At the HSE06 hybrid DFT level, the (100) surface of Rh4Ni (space group I4/m) (8.8 Å film) shows a work function of 4.72 eV. At the HSE06 hybrid DFT level, Mg substituting for Li (Mg_Li) in dilithium peroxide (LiO) (space group No. 12) (12.5% Mg doping) shows a calculated widest gap near the Fermi level of 2.877 eV, a calculated gap between filled and empty levels of 2.877 eV, a net spin moment of the cell of 1 μB and a largest spin moment on one atom of 0.501 μB. When undoped LiO (P63/mmc) is measured, the optical gap is 3.0 eV (powder, 295 K, UV/Vis diffuse reflectance).